Calculated properties

Formula; Symmetry; System; Method; Remark; Result; expt.
SnBi2Te4; I-4m2; -; DFT (PBEsol); doubtful: it includes the strain energy of another functional's geometry; E_f -0.11 eV per atom; SnBi2Te4 (R-3m): formation enthalpy -170.5 kJ/mol (298 K, EMF)
trigonal Ge₂Si; No. 156; -; DFT (PBEsol); -; calculated E_g (direct) 0.465 eV; -
trigonal SSe₃W₂; No. 156; uniaxially strained by -0.5% along [11̄00]; PBE+D3(BJ); -; "lowest ω_opt(Γ) (< 0 if imaginary) 27.67 cm^-1; ⟨ε_∞⟩ 12.79; zero-frequency electronic refractive index (directional average) 3.577"; -
tetragonal InSSeTl; No. 123; under 1 GPa pressure; DFT (PBE); -; dilatation ΔV/V -1.879 %; -
tetragonal INPt₂; No. 115; -; MACE-MPA-0 (machine-learned potential); without LO-TO splitting; ω_max(Γ) 367 cm^-1; -
ZrSnSe4; I-4; +1.5% biaxial strain in the (110) plane; SevenNet-0 (machine-learned potential); -; V/N 34.0 Å³ per atom; -
monoclinic NaFeO₂ (sodium iron oxide); No. 12; under biaxial strain of +2% in the (001) plane; PBE+U; -; maximum site-projected spin moment 4.183 μB; unstrained NaFeO2 (β, Pna21): ordered moment 4.2 μB (for Fe, 290 K)
rhombohedral C₇PbSi₆; No. 160; -; GFN1-xTB (tight binding); -; hole effective mass m_h* harmonically averaged over directions 1.562 m₀; -
monoclinic Cd₂HgF₆ (cadmium mercury fluoride); No. 15; -; DFT-LDA; -; electron effective mass m* 0.35 m₀; -
rhombohedral LiTaO₃ (lithium tantalum oxide); No. 167; uniaxially strained by -2% along [0001]; DFT (PBEsol); -; "strain energy 2.992 meV per atom; longitudinal stress in uniaxial tension (+) or compression (−) -4.488 GPa"; -
GaTe (gallium telluride); -; two-dimensional crystal; DFT (PBEsol); -; mean in-plane stiffness (2D Young's modulus) 55.60 N/m; -
monoclinic GeSi₇Ti₄; No. 5; uniaxially strained by -3.6% along [010]; DFT (PBEsol); -; V/N 13.6 Å³ per atom; -
monoclinic In₂O₃ (indium oxide); No. 12; uniaxially strained by +1% along [001]; DFT (PBEsol); -; "strain energy 0.435 meV per atom; longitudinal stress in uniaxial tension (+) or compression (−) 1.168 GPa"; -
orthorhombic NbCrP (niobium chromium phosphide); No. 62; -; DFT (PBE); -; "crystal density 7.147 g/cc; mean nearest-neighbour (NN) spacing 2.418 Å; a 6.266 Å; lattice constant b 3.535 Å; unit cell dimension c 7.380 Å; average nearest-neighbor distance at the 12-coordinate Cr site 2.675 Å"; a = 6.228, b = 3.526, c = 7.378 Å (orthorhombic TiNiSi-type, single crystal, 300 K, Pnma setting, single-crystal x-ray diffraction, on the paper's own axes)
trigonal PbZrN₂ (lead zirconium nitride); No. 156; under 3 GPa pressure; PBE+D3(BJ); -; calculated energy gap 0.63 eV; -
hexagonal TaNbC₂ (tantalum niobium carbide); No. 187; under 20 GPa pressure; DFT (PBE); -; lowest ω_opt(Γ) (< 0 if imaginary) 218.7 cm^-1; -
Pt3Ni4Ge3Si; P3m1; -; DFT (PBEsol); -; E_f -0.35 eV per atom; -
zinc-blende NNb; No. 216; -; DFT (PBE); -; "density of states within about 0.2 eV of the Fermi energy 0.728 states/eV per atom; mean magnitude of the group velocity on the Fermi surface 3.516 10⁵ m/s; energy relative to the P63/mmc phase 402.1 meV per atom"; -
cubic Cr; No. 229; -; revPBE; doubtful; "C44 100.9 GPa; Poisson's ratio (Voigt–Reuss–Hill average) 0.284; polycrystalline longitudinal sound velocity 7.509 km s⁻¹; transverse acoustic velocity v_T in polycrystalline form 4.121 km s⁻¹; Debye temperature derived from elastic moduli 602.2 K"; C44 100.8 GPa (single crystal, 300 K), Poisson's ratio 0.21 (bcc), longitudinal speed of sound 6.608 km/s (polycrystal, 293 K), transverse speed of sound 3.992 km/s (298 K, quasi-isotropic), Debye temperature 630 K (calorimetric, low-temperature limit)
In4P2AsSb; C2; -; PET-OMat-S (machine-learned potential); -; incompressibility 48 GPa; -
trigonal C₂PbSi₂Sn; No. 156; -; rev-vdW-DF2; doubtful; density of states within about 0.4 eV of the Fermi energy 0.257 states/eV per atom; -
cubic La₂TiNiS₆ (lanthanum titanium nickel sulfide); No. 225; -; DFT (r2SCAN); -; density of states within about 0.2 eV of the Fermi energy 0.295 states/eV per atom; -
HfGeSiSe6; P2; -; DFT (PBE); -; E_f -0.36 eV per atom; -
tetragonal Pd-Ni-Zn compound PdNiZn₂; No. 123; uniaxially strained by -1.6% along [110]; DFT (PBE); -; V/N 13.3 Å³ per atom; -
monoclinic Ag₂Cs₂GeO₆Si; No. 5; -; DFT (PBEsol); -; lowest ω_opt(Γ) (< 0 if imaginary) 30.00 cm^-1; -
rock-salt ZrN; Fm-3m; -; DFT-LDA; -; E_f -2.20 eV per atom; formation enthalpy -364.9 kJ/mol, or -1.891 eV/atom (NaCl type, 298 K)
trigonal ClMn₂P; No. 156; ↑↓↑↓ spin stacking of (112̄0) planes; revPBE; -; magnetic moment 0.00 μ_B/atom; -
monoclinic GeHfO₈Si₂; No. 3; -; DFT (PBE); -; configurational energy (C222 ordering taken as zero) -9.679 meV per atom; -
rhombohedral Co₃GeRuSi₃; No. 146; under biaxial strain of +0.75% in the (0001) plane; DFT (PBEsol); -; calculated energy gap 0.00 eV; -
Sc₂SeTe₂; -; two-dimensional crystal; DFT-LDA; doubtful; E_vac − E_CBM 4.98 eV; -
hexagonal I₂P₂RuW; No. 187; -; rev-vdW-DF2; -; calculated energy gap 0.00 eV; -
tetragonal GeSi₅Ti₂V; No. 107; -; PW91; -; density of states within about 0.2 eV of the Fermi energy 0.689 states/eV per atom; -